Relaxed structures from a DFT study of Ir on C's site in Si2CN4 (Aea2)

They can include metastable forms and reference structures, such as a clean host or a free molecule. Learned potentials proposed many of the starting structures, and made any amorphous part.

A periodic cell (C23IrN96Si48, charge -3, atomic moments summing to 1.6 μB), relaxed in r2SCAN:
168
Lattice="0 -13.9259 0 0 0 -14.5487 10.9346 -6.963 -7.2743" pbc="T T T"
N 10.25 -17.164 -21.093
N 10.078 -8.698 -20.694
Si 8.946 -9.671 -19.601
Si 7.638 -18.14 -19.392
Si 10.402 -16.827 -19.422
N 10.694 -15.191 -19.137
N 7.869 -5.835 -19.072
C 8.079 -7.031 -19.041
N 8.207 -8.222 -18.913
N 8.879 -17.183 -18.666
N 7.555 -10.693 -18.696
N 10.263 -10.339 -18.597
Si 8.73 -16.738 -17.014
Si 7.696 -11.049 -17.049
Si 10.428 -9.839 -16.997
Si 4.955 -9.726 -16.995
Si 5.976 -4.077 -16.973
N 8.374 -15.098 -16.795
C 8.203 -13.898 -16.804
N 8.028 -12.707 -16.75
N 10.809 -8.198 -16.764
N 5.3 -8.089 -16.722
C 5.448 -6.894 -16.74
N 5.582 -5.697 -16.693
N 7.494 -17.663 -16.227
N 10.239 -17.112 -16.25
N 6.184 -10.68 -16.246
N 3.44 -10.078 -16.247
N 8.919 -10.148 -16.212
N 4.776 -3.095 -16.22
Si 7.639 -18.025 -14.556
Si 10.381 -16.731 -14.583
Si 0.581 -11.151 -14.584
Si 6.016 -11.044 -14.573
Si 3.267 -9.737 -14.56
Si 8.758 -9.75 -14.564
Si 2.255 -4.117 -14.552
Si 4.911 -16.674 -14.531
N 0.34 -12.77 -14.474
C 2.873 -6.902 -14.395
N 2.839 -5.7 -14.434
N 5.344 -15.06 -14.282
N 10.752 -15.095 -14.334
C 5.485 -13.864 -14.321
C 10.926 -13.902 -14.305
N 5.664 -12.673 -14.321
N 2.936 -8.102 -14.312
N 8.402 -8.11 -14.311
C 8.204 -6.921 -14.335
N 8.005 -5.732 -14.297
N 6.135 -17.657 -13.8
N 8.871 -17.07 -13.811
N 7.527 -10.685 -13.802
N 2.054 -10.647 -13.808
N 4.799 -10.079 -13.828
N 10.258 -10.11 -13.775
N 0.727 -3.985 -13.804
N 3.417 -3.112 -13.79
Ir 0.459 -14.189 -13.338
C 2.149 -13.931 -12.273
Si 2.223 -11.212 -12.167
Si 8.704 -16.709 -12.135
Si 7.664 -11.045 -12.129
Si 4.9 -9.736 -12.147
Si 10.391 -9.732 -12.098
Si 0.599 -4.246 -12.093
Si 5.94 -4.068 -12.121
Si 3.167 -2.667 -12.11
C 10.917 -20.826 -11.873
N 8.311 -15.08 -11.891
C 8.164 -13.883 -11.911
N 2.682 -12.775 -11.903
N 8.02 -12.686 -11.877
N 5.247 -8.093 -11.878
C 0.054 -7.061 -11.865
C 5.404 -6.897 -11.899
N 5.562 -5.7 -11.86
N 2.644 -15.084 -11.845
N 10.736 -8.093 -11.85
N 0.358 -5.898 -11.796
N 7.487 -17.681 -11.388
N 10.225 -17.043 -11.389
N 0.698 -10.775 -11.384
N 6.152 -10.664 -11.406
N 3.405 -10.132 -11.403
N 2.111 -3.862 -11.36
N 4.754 -3.069 -11.382
N 8.889 -10.117 -11.339
Si 5.953 -11.089 -9.757
Si 7.643 -18.077 -9.717
Si 4.917 -16.688 -9.706
Si 10.378 -16.703 -9.699
Si 0.522 -11.153 -9.732
Si 3.23 -9.797 -9.738
Si 2.23 -4.157 -9.687
N 5.492 -12.702 -9.622
Si 8.707 -9.8 -9.637
N 10.628 -15.042 -9.459
C 5.384 -13.893 -9.515
C 10.882 -13.864 -9.469
C 8.125 -6.99 -9.452
N 7.962 -5.795 -9.488
C 0.007 -0.038 -9.503
N 0.115 -12.761 -9.405
N 2.835 -8.174 -9.443
N 8.253 -8.188 -9.386
C 2.725 -6.973 -9.427
N 5.3 -15.084 -9.331
N 2.616 -5.775 -9.334
N 6.139 -17.685 -8.963
N 8.876 -17.139 -8.96
N 2.026 -10.764 -8.959
N 7.474 -10.828 -8.98
N 4.755 -10.119 -8.977
N 10.236 -10.114 -8.89
N 0.719 -3.802 -8.913
N 3.429 -3.17 -8.929
Si 8.738 -16.843 -7.264
N 7.426 -13.034 -7.288
Si 7.528 -11.335 -7.317
Si 2.181 -11.082 -7.284
Si 4.913 -9.773 -7.302
Si 5.973 -4.135 -7.289
Si 3.268 -2.791 -7.269
Si 0.546 -4.122 -7.244
C 7.912 -14.126 -7.137
Si 10.296 -10.029 -7.141
C 5.4 -6.943 -7.075
N 5.495 -5.741 -7.058
N 2.872 -15.092 -7.004
C 2.717 -13.897 -7.023
N 2.557 -12.703 -6.968
N 5.286 -8.142 -7.037
N 8.362 -15.228 -6.943
N 0.164 -5.748 -6.935
N 3.387 -10.088 -6.552
N 7.497 -17.801 -6.532
N 6.092 -10.752 -6.547
N 0.666 -10.711 -6.536
N 8.854 -10.748 -6.503
N 2.058 -3.755 -6.495
N 4.788 -3.132 -6.522
Si 0.521 -11.041 -4.853
Si 3.273 -9.721 -4.876
Si 4.944 -16.675 -4.849
Si 6.048 -11.027 -4.845
Si 2.207 -4.074 -4.815
N 5.317 -15.049 -4.616
C 5.461 -13.848 -4.612
N 0.159 -12.671 -4.572
N 2.9 -8.084 -4.638
C 2.741 -6.891 -4.607
N 5.598 -12.655 -4.549
N 2.579 -5.698 -4.519
N 6.14 -17.659 -4.101
N 2.038 -10.658 -4.128
N 4.787 -10.061 -4.128
N 0.689 -3.714 -4.073
N 3.425 -3.096 -4.095
Si 2.204 -11.018 -2.446
Si 0.534 -4.073 -2.39
Si 3.26 -2.73 -2.414
N 2.604 -12.644 -2.257
N 2.897 -15.033 -2.17
C 2.737 -13.838 -2.221
N 0.19 -5.719 -2.159
N 0.709 -10.629 -1.707
N 2.054 -3.711 -1.675

A periodic cell (C23IrN96Si48, charge -2, atomic moments summing to 0.8 μB), relaxed in r2SCAN:
168
Lattice="0 -13.9259 0 0 0 -14.5487 10.9346 -6.963 -7.2743" pbc="T T T"
N 10.761 -19.416 -21.105
N 10.247 -16.837 -21.097
Si 7.663 -18.086 -19.398
Si 10.373 -16.676 -19.391
Si 8.761 -9.773 -19.419
C 8.173 -6.973 -19.154
N 8.344 -8.166 -19.127
N 7.951 -5.791 -19.098
N 10.579 -15.049 -18.975
C 10.892 -13.889 -18.975
N 7.527 -10.743 -18.658
N 10.257 -10.153 -18.656
N 8.871 -17.128 -18.642
Si 8.716 -16.758 -16.972
Si 7.678 -11.107 -16.983
Si 4.928 -9.797 -16.964
Si 10.412 -9.76 -16.991
Si 5.986 -4.148 -16.97
C 10.923 -20.861 -16.779
N 8.316 -15.134 -16.699
C 8.181 -13.937 -16.741
N 8.041 -12.738 -16.721
N 5.315 -8.17 -16.715
N 10.739 -8.128 -16.719
C 5.468 -6.974 -16.744
N 5.625 -5.78 -16.717
N 7.499 -17.721 -16.215
N 10.226 -17.106 -16.212
N 6.162 -10.754 -16.226
N 3.415 -10.144 -16.219
N 8.898 -10.144 -16.227
N 4.767 -3.194 -16.22
Si 8.736 -9.786 -14.552
Si 7.647 -18.068 -14.537
Si 4.91 -16.743 -14.541
Si 10.385 -16.746 -14.544
Si 0.47 -11.053 -14.462
Si 6.001 -11.115 -14.545
Si 3.262 -9.776 -14.538
Si 2.228 -4.157 -14.53
N 0.379 -1.48 -14.39
N 5.367 -15.13 -14.333
N 10.759 -15.114 -14.287
C 5.493 -13.934 -14.325
C 10.931 -13.921 -14.327
N 5.658 -12.74 -14.28
N 8.366 -8.157 -14.286
N 2.987 -8.129 -14.309
C 8.201 -6.962 -14.311
C 2.883 -6.932 -14.349
N 8.038 -5.768 -14.276
N 2.815 -5.73 -14.338
N 6.132 -17.721 -13.795
N 8.871 -17.101 -13.788
N 2.024 -10.655 -13.791
N 7.52 -10.749 -13.797
N 4.786 -10.15 -13.804
N 10.25 -10.144 -13.798
N 0.666 -4.05 -13.804
N 3.396 -3.125 -13.797
Ir 0.821 -13.943 -13.482
C 2.335 -13.966 -12.198
Si 8.717 -16.754 -12.107
Si 2.179 -11.144 -12.132
Si 7.664 -11.101 -12.116
Si 4.917 -9.79 -12.125
Si 10.406 -9.796 -12.119
Si 0.566 -4.175 -12.097
Si 5.962 -4.134 -12.114
Si 3.242 -2.663 -12.118
C 8.207 -13.924 -11.879
N 8.051 -12.728 -11.852
N 5.329 -8.164 -11.869
N 10.799 -8.174 -11.864
C 5.469 -6.966 -11.889
N 8.375 -15.117 -11.849
N 3.024 -14.994 -11.778
N 2.531 -12.717 -11.816
N 5.621 -5.771 -11.849
N 0.254 -5.761 -11.605
N 7.491 -17.711 -11.37
N 10.227 -17.135 -11.361
N 6.149 -10.746 -11.373
N 0.686 -10.623 -11.365
N 3.407 -10.119 -11.381
N 8.887 -10.133 -11.375
N 2.063 -3.734 -11.376
N 4.768 -3.157 -11.375
Si 7.652 -18.075 -9.691
Si 10.395 -16.793 -9.676
Si 4.932 -16.708 -9.713
Si 0.527 -11.074 -9.73
Si 5.981 -11.094 -9.697
Si 3.246 -9.76 -9.719
Si 8.754 -9.792 -9.686
Si 2.219 -4.104 -9.716
N 10.792 -15.168 -9.452
N 0.148 -12.704 -9.468
C 8.24 -6.964 -9.455
C 2.747 -6.927 -9.46
N 8.014 -5.78 -9.453
N 5.36 -15.108 -9.384
C 5.478 -13.911 -9.441
N 5.633 -12.715 -9.405
N 8.452 -8.15 -9.418
N 2.893 -8.124 -9.435
N 2.606 -5.729 -9.415
N 7.49 -10.707 -8.951
N 0.701 -3.75 -8.951
N 6.137 -17.705 -8.95
N 8.867 -17.105 -8.943
N 2.025 -10.705 -8.94
N 10.227 -10.256 -8.947
N 4.76 -10.123 -8.948
N 3.428 -3.146 -8.94
Si 8.705 -16.689 -7.274
Si 2.186 -11.089 -7.28
Si 7.675 -11.063 -7.279
Si 10.492 -9.865 -7.268
Si 4.918 -9.763 -7.275
Si 0.539 -4.133 -7.287
Si 5.998 -4.122 -7.273
Si 3.268 -2.799 -7.273
N 8.149 -15.098 -7.098
C 8.098 -13.894 -7.081
N 2.878 -15.105 -6.986
C 2.719 -13.911 -7.037
N 2.558 -12.717 -7.015
N 8.024 -12.692 -7.01
N 5.269 -8.132 -7.009
C 5.442 -6.938 -7.035
N 0.169 -5.765 -7.032
N 5.604 -5.745 -7
N 7.514 -17.705 -6.52
N 0.675 -10.739 -6.512
N 6.157 -10.703 -6.525
N 3.411 -10.141 -6.511
N 8.914 -10.122 -6.543
N 2.049 -3.776 -6.527
N 4.779 -3.155 -6.518
Si 6.01 -11.088 -4.855
Si 2.207 -4.145 -4.854
Si 4.931 -16.737 -4.839
Si 0.524 -11.113 -4.838
Si 3.255 -9.797 -4.83
N 5.303 -15.107 -4.579
C 5.467 -13.914 -4.628
N 0.173 -12.748 -4.598
N 5.631 -12.72 -4.619
N 2.892 -8.164 -4.572
C 2.742 -6.969 -4.619
N 2.594 -5.773 -4.609
C 0.017 -0.016 -4.617
N 6.145 -17.705 -4.096
N 2.029 -10.747 -4.076
N 4.777 -10.148 -4.094
N 0.688 -3.81 -4.107
N 3.416 -3.179 -4.096
Si 2.18 -11.121 -2.387
Si 0.542 -4.184 -2.426
Si 3.251 -2.826 -2.412
N 2.913 -15.123 -2.186
C 2.744 -13.932 -2.193
N 2.611 -12.735 -2.185
C 0.043 -7.017 -2.218
N 0.239 -5.83 -2.212
N 2.043 -3.803 -1.671
N 0.664 -10.788 -1.644

A periodic cell (C23IrN96Si48, atomic moments summing to 0.7 μB), relaxed in r2SCAN with forces of up to 0.24 eV/Å left:
168
Lattice="0 -13.9259 0 0 0 -14.5487 10.9346 -6.963 -7.2743" pbc="T T T"
N 10.815 -8.441 -21.605
N 10.219 -17 -21.068
Si 7.649 -18.154 -19.379
Si 10.364 -16.745 -19.374
Si 8.752 -9.868 -19.411
N 8.375 -8.229 -19.255
C 8.191 -7.04 -19.189
N 8.002 -5.853 -19.068
N 10.704 -15.136 -19.026
N 10.27 -10.189 -18.655
N 8.862 -17.164 -18.646
N 7.514 -10.784 -18.633
Si 8.709 -16.775 -16.976
Si 7.683 -11.129 -16.957
Si 4.964 -9.783 -16.981
Si 10.42 -9.796 -16.983
Si 5.973 -4.15 -16.957
N 8.323 -15.149 -16.73
C 8.185 -13.952 -16.733
N 8.045 -12.755 -16.677
N 5.343 -8.159 -16.726
N 10.765 -8.162 -16.746
C 5.457 -6.959 -16.721
N 5.568 -5.761 -16.653
N 7.497 -17.737 -16.224
N 10.23 -17.115 -16.232
N 6.174 -10.747 -16.213
N 8.91 -10.159 -16.222
N 3.454 -10.144 -16.233
N 4.783 -3.135 -16.222
Si 10.384 -16.739 -14.559
Si 0.534 -10.902 -14.59
Si 3.292 -9.762 -14.563
Si 7.651 -18.072 -14.546
Si 4.934 -16.708 -14.544
Si 6.021 -11.087 -14.532
Si 8.757 -9.776 -14.547
Si 2.271 -4.161 -14.548
C 2.858 -6.943 -14.363
N 2.832 -5.74 -14.361
N 5.311 -15.088 -14.274
N 10.759 -15.111 -14.307
C 5.478 -13.896 -14.292
N 2.892 -8.147 -14.309
N 8.396 -8.148 -14.3
C 8.202 -6.958 -14.309
N 8.01 -5.77 -14.261
N 5.646 -12.704 -14.248
N 6.144 -17.684 -13.803
N 8.871 -17.099 -13.81
N 2.044 -10.696 -13.812
N 7.537 -10.729 -13.784
N 4.793 -10.118 -13.8
N 10.264 -10.138 -13.785
N 0.73 -4.014 -13.776
N 3.416 -3.123 -13.786
Si 8.691 -16.739 -12.135
Si 2.194 -11.085 -12.139
Si 7.696 -11.077 -12.104
Si 4.939 -9.757 -12.122
Si 10.434 -9.769 -12.11
Si 0.58 -4.213 -12.075
Si 5.973 -4.133 -12.134
Si 3.274 -2.784 -12.105
N 8.282 -15.107 -11.904
C 2.728 -13.904 -11.896
C 8.197 -13.903 -11.885
N 2.576 -12.709 -11.923
N 10.875 -8.156 -11.853
C 5.424 -6.94 -11.903
N 5.503 -5.739 -11.927
N 2.888 -15.095 -11.805
N 8.117 -12.697 -11.81
N 5.326 -8.142 -11.835
C 0.004 -6.992 -11.749
N 0.237 -5.813 -11.667
N 7.5 -17.744 -11.386
N 10.223 -17.078 -11.397
N 0.673 -10.751 -11.391
N 6.161 -10.732 -11.387
N 3.416 -10.123 -11.382
N 8.897 -10.062 -11.354
N 2.081 -3.781 -11.356
N 4.796 -3.131 -11.367
Si 7.63 -18.22 -9.725
Si 4.966 -16.726 -9.687
Si 10.319 -16.732 -9.722
Si 0.521 -11.111 -9.709
Si 5.998 -11.076 -9.715
Si 3.253 -9.766 -9.704
Si 8.814 -9.791 -9.654
N 7.764 -6.001 -9.674
Si 2.238 -4.126 -9.678
C 10.923 -13.978 -9.489
C 5.517 -13.91 -9.459
N 5.685 -12.715 -9.457
C 0.002 -0.006 -9.488
N 5.358 -15.104 -9.4
N 10.407 -15.068 -9.426
N 0.173 -12.74 -9.444
N 2.893 -8.14 -9.431
C 2.763 -6.94 -9.441
N 2.635 -5.743 -9.388
N 8.899 -8.115 -9.139
C 8.534 -6.838 -9.14
N 2.03 -10.732 -8.958
N 4.76 -10.149 -8.955
N 6.148 -17.746 -8.947
N 8.884 -17.297 -8.944
N 7.486 -10.643 -8.944
N 10.236 -10.446 -8.934
N 0.712 -3.775 -8.943
N 3.44 -3.134 -8.942
Ir 10.081 -6.983 -7.848
N 10.854 -19.463 -7.289
Si 8.673 -16.827 -7.296
Si 7.626 -11.177 -7.305
Si 2.189 -11.092 -7.281
Si 10.409 -10.086 -7.264
Si 4.933 -9.804 -7.277
Si 5.98 -4.186 -7.274
Si 0.55 -4.136 -7.269
Si 3.289 -2.793 -7.266
C 8.059 -14.029 -7.185
N 7.937 -12.832 -7.209
N 8.16 -15.229 -7.121
N 2.936 -15.095 -6.973
C 2.751 -13.905 -7.027
N 2.569 -12.714 -7.017
N 5.353 -8.195 -7.002
C 0.005 -6.956 -7.05
C 5.452 -6.994 -7.037
N 0.186 -5.765 -7.008
N 5.551 -5.795 -7.006
N 7.51 -17.827 -6.514
N 6.136 -10.795 -6.526
N 0.672 -10.739 -6.533
N 8.9 -10.363 -6.496
N 3.41 -10.126 -6.532
N 2.063 -3.76 -6.529
N 4.797 -3.18 -6.518
Si 0.516 -11.091 -4.857
Si 3.269 -9.77 -4.855
Si 2.231 -4.132 -4.861
Si 4.953 -16.757 -4.842
Si 5.997 -11.13 -4.842
N 5.373 -15.145 -4.566
C 0.033 -13.916 -4.602
C 5.489 -13.946 -4.593
N 0.134 -12.714 -4.566
N 5.609 -12.747 -4.555
N 2.901 -8.146 -4.562
C 2.782 -6.947 -4.626
N 2.667 -5.748 -4.634
N 6.137 -17.761 -4.092
N 2.043 -10.738 -4.119
N 4.786 -10.145 -4.108
N 0.703 -3.821 -4.107
N 3.423 -3.144 -4.099
Si 2.199 -11.053 -2.438
Si 0.612 -4.253 -2.446
Si 3.269 -2.769 -2.424
N 2.917 -15.059 -2.18
C 2.682 -13.877 -2.178
N 0.506 -5.926 -2.225
N 2.44 -12.695 -2.119
N 0.73 -10.537 -1.699
N 2.067 -3.747 -1.664

A periodic cell (C23IrN96Si48, charge +2, atomic moments summing to 0.8 μB), relaxed in r2SCAN:
168
Lattice="0 -13.9259 0 0 0 -14.5487 10.9346 -6.963 -7.2743" pbc="T T T"
N 10.178 -16.858 -21.04
Si 7.688 -18.06 -19.391
Si 8.711 -9.745 -19.396
Si 10.344 -16.592 -19.321
C 8.216 -6.935 -19.17
C 10.9 -13.794 -19.143
N 8.286 -8.139 -19.147
N 8.156 -5.733 -19.139
N 10.67 -14.972 -19.019
N 7.52 -10.761 -18.664
N 10.24 -10.051 -18.657
N 8.849 -17.042 -18.618
Si 7.687 -11.124 -16.982
Si 4.931 -9.866 -16.998
Si 10.394 -9.732 -16.965
Si 6.024 -4.232 -16.979
Si 8.695 -16.744 -16.927
C 10.917 -20.846 -16.766
C 5.434 -7.043 -16.754
C 8.177 -13.945 -16.699
N 8.076 -12.744 -16.731
N 5.199 -8.226 -16.731
N 10.738 -8.11 -16.667
N 5.655 -5.859 -16.719
N 8.269 -15.144 -16.604
N 7.516 -17.779 -16.211
N 10.228 -17.085 -16.207
N 6.161 -10.785 -16.232
N 3.426 -10.298 -16.208
N 8.884 -10.138 -16.232
N 4.797 -3.257 -16.228
Si 4.98 -16.744 -14.565
Si 3.332 -9.685 -14.583
Si 2.236 -4.033 -14.552
Si 7.669 -18.114 -14.528
Si 10.395 -16.751 -14.528
Si 5.997 -11.112 -14.549
Si 0.531 -10.723 -14.458
Si 8.73 -9.806 -14.549
N 3.014 -8.029 -14.547
N 5.394 -15.117 -14.413
C 5.475 -13.917 -14.36
C 2.795 -6.847 -14.447
C 10.929 -13.945 -14.322
N 5.532 -12.714 -14.269
C 8.184 -7 -14.27
N 2.576 -5.667 -14.32
N 10.78 -15.138 -14.227
N 8.336 -8.195 -14.246
N 8.027 -5.805 -14.225
N 0.276 -12.428 -13.88
N 6.154 -17.724 -13.789
N 8.88 -17.13 -13.79
N 7.519 -10.798 -13.812
N 2.037 -10.463 -13.752
N 10.258 -10.159 -13.82
N 4.801 -10.094 -13.804
N 0.716 -3.64 -13.805
N 3.444 -3.071 -13.808
Si 8.717 -16.767 -12.123
Si 7.652 -11.143 -12.134
Si 2.186 -10.964 -12.103
Si 10.417 -9.839 -12.146
Si 4.953 -9.746 -12.116
Si 5.983 -4.129 -12.11
Si 0.546 -4.019 -12.12
Si 3.302 -2.706 -12.122
C 2.745 -13.802 -11.96
N 2.513 -12.618 -12.013
N 2.963 -14.987 -11.891
C 8.184 -13.954 -11.865
C 10.914 -7.03 -11.873
C 5.453 -6.931 -11.865
N 0.194 -5.653 -11.947
N 8.356 -15.147 -11.835
N 8.014 -12.761 -11.827
N 10.848 -8.233 -11.795
N 5.343 -8.131 -11.85
N 5.558 -5.732 -11.816
N 7.51 -17.739 -11.369
N 10.239 -17.136 -11.365
N 6.143 -10.749 -11.379
N 0.667 -10.606 -11.371
N 8.886 -10.169 -11.415
N 3.434 -10.071 -11.351
N 2.057 -3.654 -11.392
N 4.799 -3.108 -11.373
Si 8.718 -9.819 -9.751
Si 7.654 -18.1 -9.697
Si 4.954 -16.726 -9.683
Si 10.331 -16.717 -9.713
Si 0.514 -11.056 -9.708
Si 5.964 -11.098 -9.699
Si 3.255 -9.729 -9.67
Si 2.212 -4.089 -9.728
N 0.161 -12.694 -9.54
C 8.257 -6.985 -9.472
C 2.729 -6.917 -9.487
N 2.576 -5.723 -9.535
N 5.37 -15.119 -9.379
N 10.689 -15.101 -9.422
C 5.481 -13.92 -9.431
N 5.599 -12.719 -9.416
N 8.495 -8.169 -9.445
N 2.878 -8.111 -9.386
N 8.069 -5.795 -9.423
N 6.143 -17.752 -8.952
N 2.031 -10.721 -8.95
N 7.483 -10.715 -8.965
N 10.205 -10.306 -8.997
N 0.69 -3.754 -8.981
N 3.428 -3.144 -8.956
N 8.852 -17.102 -8.938
N 4.764 -10.119 -8.933
N 10.798 -8.142 -7.539
Si 10.364 -9.876 -7.362
Si 8.634 -16.66 -7.287
Si 2.178 -11.139 -7.287
Si 7.654 -11.065 -7.295
Si 4.907 -9.796 -7.25
Si 0.532 -4.164 -7.317
Si 6.004 -4.183 -7.275
Si 3.268 -2.836 -7.274
N 8.151 -15.063 -7.086
C 8.146 -13.858 -7.078
N 2.522 -12.772 -7.052
N 0.143 -5.786 -7.077
C 2.711 -13.962 -7.033
N 8.145 -12.654 -7.015
C 5.464 -6.992 -6.989
N 5.694 -5.809 -6.978
N 2.895 -15.15 -6.944
N 5.241 -8.176 -6.931
N 8.883 -10.067 -6.55
N 2.054 -3.837 -6.56
N 7.512 -17.7 -6.517
N 0.672 -10.781 -6.51
N 6.148 -10.761 -6.529
N 3.399 -10.201 -6.505
N 4.783 -3.22 -6.535
Si 4.955 -16.803 -4.866
Si 0.489 -11.177 -4.852
Si 6.011 -11.16 -4.863
Si 2.21 -4.242 -4.903
Si 3.234 -9.875 -4.831
N 2.596 -5.873 -4.655
N 5.308 -15.18 -4.558
C 5.492 -13.99 -4.623
N 0.059 -12.789 -4.582
N 5.666 -12.796 -4.615
C 2.696 -7.074 -4.608
N 2.79 -8.275 -4.494
N 6.157 -17.776 -4.102
N 2.028 -10.901 -4.061
N 4.758 -10.234 -4.108
N 0.697 -3.876 -4.138
N 3.429 -3.268 -4.134
Si 0.576 -4.188 -2.464
Si 3.341 -2.905 -2.485
N 3.145 -15.067 -2.354
Si 2.118 -11.127 -2.378
C 2.68 -14.001 -2.177
C 0.084 -6.98 -2.166
N 0.434 -5.829 -2.113
N 2.035 -12.935 -1.909
N 2.029 -3.634 -1.677
N 0.637 -10.681 -1.616
Ir 0.542 -13.573 -0.609

A periodic cell (C23IrN96Si48, charge -4, atomic moments summing to 0.7 μB), relaxed in r2SCAN:
168
Lattice="0 -13.9259 0 0 0 -14.5487 10.9346 -6.963 -7.2743" pbc="T T T"
N 10.752 -7.995 -21.467
N 10.222 -17.063 -21.086
Ir 10.524 -6.909 -19.822
Si 7.66 -18.226 -19.371
Si 10.357 -16.723 -19.393
Si 8.794 -9.744 -19.445
C 8.658 -6.82 -19.257
N 10.425 -15.032 -19.18
C 10.911 -13.929 -19.228
N 8.654 -8.127 -19.154
N 7.724 -5.937 -19.082
N 7.511 -10.683 -18.678
N 10.212 -10.363 -18.66
N 8.862 -17.187 -18.642
C 10.874 -20.813 -17.67
Si 10.451 -9.643 -17.092
Si 8.731 -16.765 -16.987
Si 7.729 -11.058 -17.018
Si 4.97 -9.765 -17.011
N 10.841 -8.06 -17.046
Si 5.993 -4.136 -16.969
N 8.334 -15.116 -16.758
C 8.213 -13.914 -16.796
N 8.083 -12.711 -16.775
N 5.394 -8.141 -16.814
C 5.493 -6.941 -16.768
N 5.566 -5.742 -16.639
N 6.19 -10.732 -16.255
N 3.447 -10.066 -16.251
N 8.935 -10.095 -16.252
N 7.495 -17.69 -16.201
N 10.228 -17.112 -16.208
N 4.782 -3.147 -16.22
Si 10.402 -16.746 -14.556
Si 6.041 -11.069 -14.576
Si 8.778 -9.754 -14.59
Si 3.35 -9.654 -14.569
Si 7.675 -18.058 -14.538
Si 4.955 -16.709 -14.545
Si 2.204 -4.043 -14.539
Si 0.602 -11.14 -14.376
N 3.224 -7.974 -14.428
C 2.941 -6.808 -14.368
N 5.432 -15.103 -14.3
N 10.772 -15.105 -14.285
C 5.544 -13.902 -14.338
N 5.681 -12.706 -14.321
N 8.387 -8.139 -14.26
C 8.232 -6.945 -14.306
N 8.058 -5.752 -14.26
N 2.704 -5.632 -14.265
N 6.151 -17.713 -13.792
N 8.889 -17.086 -13.77
N 7.56 -10.733 -13.826
N 2.099 -10.459 -13.83
N 4.844 -10.107 -13.827
N 10.269 -10.132 -13.798
N 0.685 -3.773 -13.834
N 3.429 -3.057 -13.801
N 0.777 -12.402 -13.25
Si 1.99 -11.31 -12.293
Si 0.561 -4.176 -12.173
Si 8.752 -16.749 -12.089
Si 7.678 -11.092 -12.147
Si 4.886 -9.823 -12.123
Si 10.415 -9.798 -12.121
Si 6.007 -4.168 -12.12
Si 3.282 -2.759 -12.107
N 0.457 -5.859 -11.956
C 8.226 -13.924 -11.887
N 8.06 -12.732 -11.908
N 5.343 -8.188 -11.858
N 10.8 -8.171 -11.851
C 5.502 -6.998 -11.89
N 5.676 -5.799 -11.863
N 8.397 -15.117 -11.808
N 3.059 -15.074 -11.734
C 2.926 -13.871 -11.74
N 2.896 -12.667 -11.662
N 7.523 -17.717 -11.365
N 6.162 -10.767 -11.398
N 3.389 -10.158 -11.43
N 8.901 -10.153 -11.378
N 2.062 -3.738 -11.394
N 4.796 -3.208 -11.371
N 10.257 -17.123 -11.324
N 0.743 -10.484 -11.334
Si 0.498 -11.152 -9.773
Si 3.214 -9.815 -9.785
Si 7.678 -18.082 -9.687
Si 4.951 -16.761 -9.702
N 0.136 -12.745 -9.699
Si 5.989 -11.107 -9.719
Si 8.747 -9.789 -9.691
Si 2.193 -4.121 -9.723
Si 10.431 -16.803 -9.623
C 5.492 -13.94 -9.473
N 2.89 -8.152 -9.471
N 8.286 -8.172 -9.506
C 2.722 -6.959 -9.499
C 8.186 -6.975 -9.48
N 2.561 -5.758 -9.457
N 10.852 -15.161 -9.386
N 5.356 -15.139 -9.44
N 5.65 -12.747 -9.441
N 8.059 -5.775 -9.428
N 7.512 -10.763 -8.972
N 2.013 -10.74 -8.951
N 4.75 -10.159 -8.977
N 0.703 -3.71 -8.969
N 3.442 -3.189 -8.951
N 6.163 -17.726 -8.945
N 8.882 -17.11 -8.937
N 10.26 -10.094 -8.948
Si 2.169 -11.115 -7.305
Si 7.687 -11.112 -7.287
Si 4.911 -9.811 -7.302
Si 5.994 -4.175 -7.269
Si 0.54 -4.109 -7.321
Si 3.271 -2.822 -7.282
Si 8.702 -16.781 -7.248
Si 10.428 -9.569 -7.235
C 8.105 -13.968 -7.071
C 5.407 -6.984 -7.069
C 0 -6.947 -7.071
N 0.161 -5.75 -7.064
N 5.508 -5.783 -7.085
N 8.202 -15.171 -7.048
N 2.898 -15.124 -7.016
C 2.712 -13.931 -7.047
N 7.981 -12.769 -7.048
N 2.55 -12.739 -6.989
N 5.272 -8.181 -7.014
N 6.142 -10.766 -6.559
N 8.895 -10.181 -6.56
N 7.503 -17.787 -6.515
N 0.682 -10.732 -6.494
N 3.403 -10.171 -6.528
N 2.052 -3.79 -6.527
N 4.786 -3.178 -6.527
Si 4.95 -16.745 -4.85
Si 6.026 -11.083 -4.874
Si 3.256 -9.81 -4.853
Si 0.539 -11.109 -4.823
Si 2.204 -4.148 -4.85
N 5.287 -15.104 -4.604
C 5.476 -13.912 -4.63
N 0.176 -12.744 -4.578
N 5.659 -12.721 -4.597
N 2.879 -8.172 -4.609
C 2.737 -6.976 -4.631
N 2.59 -5.779 -4.596
C 0.019 -0.013 -4.606
N 6.144 -17.702 -4.088
N 2.042 -10.75 -4.055
N 4.778 -10.15 -4.126
N 0.689 -3.812 -4.092
N 3.42 -3.172 -4.108
Si 2.216 -11.097 -2.359
Si 0.522 -4.128 -2.39
Si 3.27 -2.8 -2.431
N 2.916 -15.095 -2.197
C 2.795 -13.898 -2.178
C 0.046 -6.994 -2.155
N 0.183 -5.792 -2.154
N 2.718 -12.696 -2.131
N 2.055 -3.756 -1.686
N 0.669 -10.876 -1.604
